According to r²SCAN, the (0001) surface of Ca5Sb3 (P63/mcm) has a work function of 2.23 eV.

At the r²SCAN level, tin tungstate (Pnna, no. 52) shows a B0 of 82 GPa. Experimentally, SnWO4 (Pnna) has a bulk modulus of 73.6 GPa (synchrotron powder XRD in a diamond-anvil cell).

At the r2SCAN+rVV10 level, the (102) surface of Mg8MoSn7Sb16 (P-4) (remark: may be polar) shows a specific surface energy of 0.64 J/m².

According to r²SCAN, N4 Sc3 Zr1 (I4/mmm, no. 139) has a formation energy of -2.17 eV per atom.

At the B3LYP level, Cu16Al16SnTe15S16 (P1) (no spin) shows a density of 4.32 g/cc.

At the r²SCAN level, MgWN2 (P-6m2) shows a magnetic moment per atom of 0.00 μB per atom.

At the GGA-PBEsol level, Ta13W6Tl (P4/nmm) shows a magnetic moment per atom of 0.00 μB per atom.

According to r2SCAN+rVV10, Ge (Cmcm) has a G-modulus of 42 GPa and a Young's modulus (Y) of 104 GPa. As measured, Ge (Fd-3m) has a shear modulus of 56.4 GPa (isotropic-solid value) and a Young's modulus of 131.1 GPa (298 K).

According to r²SCAN, CaPd5 (P6/mmm) has a volume per atom of 17.9 Å³/atom. Measurements on it find a volume of 16.15 Å³/atom (diffraction).

According to r2SCAN+rVV10, the Ag1 Bi2 O6 P1 (001) surface (P21, no. 4) has an ionization potential (IP) of 5.31 eV.

According to r²SCAN, Al3 Cs1 Ir6 Pt2 Sc7 Te2 (Pmmm, no. 47) has a G-modulus of 43 GPa and a Young's modulus (Y) of 108 GPa.

According to HSE, F1 O3 Sc1 Sr2 (P4/nmm, no. 129) has a calculated smallest direct band-gap energy Eg,dir of 5.50 eV and a calculated band gap including spin-orbit coupling of 5.22 eV. Experiment gives F1 O3 Sc1 Sr2 (K2MgF4-type layered perovskite, I4/mmm) a band gap of 5.38 eV (powder, diffuse reflectance spectroscopy).

At the r²SCAN level, Ac1 O4 V1 (Cmce, no. 64) shows a formation energy of -3.30 eV per atom.

At the r²SCAN level, the (010) surface of TlAgThS3 (Cmcm) shows a VBM depth below vacuum (semi-local functional) of 5.24 eV and a χ (semilocal DFT) of 2.87 eV.

At the HSEsol level, Ba12 S28 Sn1 Zn11 Zr2 (Fmm2, no. 42) shows a volume per atom of 24.1 Å³/atom.

According to r²SCAN, the (0001) surface of BaSiC3 (P6/mmm) has a specific surface energy of 0.41 J/m².

At the HSE level, Ge1 S4 Sr3 (Pmn21, no. 31) shows a calculated smallest direct band-gap energy Eg,dir of 2.04 eV, a calculated band gap including spin-orbit coupling of 2.04 eV, a density of 3.59 g/cc and a signed distance to the hull of all other phases (positive above) of 33 meV per atom.

According to r2SCAN+rVV10, V_{Cu}⁰ in Cu3 Hf5 In3 Pt2 Sn2 (C2, no. 5) has a vacancy-induced change in total magnetic moment of 0.00 μ_B.

According to r2SCAN+rVV10, Al1 C1 N1 Si1 (P3m1, no. 156) has a G-modulus of 161 GPa and a Young's modulus (Y) of 388 GPa.

At the r²SCAN level, the (111) surface of HfOSe (P213) shows a specific surface energy of 0.74 J/m².

According to r2SCAN+rVV10, BaZn3O4 (R-3m) has a magnetic moment per atom of 0.00 μB per atom.

According to r2SCAN+rVV10, Rh3 Sc1 Sn2 Sr1 (P4/nmm, no. 129) has a formation energy of -0.86 eV per atom.

According to GW (G0W0 from r2SCAN), Ge1 Na2 S4 Si1 (Pmn21, no. 31) (start: r²SCAN) has a calculated band gap Eg of 3.59 eV.

According to r2SCAN+rVV10, Na3Li3Sb2 (P-4m2) has a magnetic moment per atom of 0.00 μB per atom.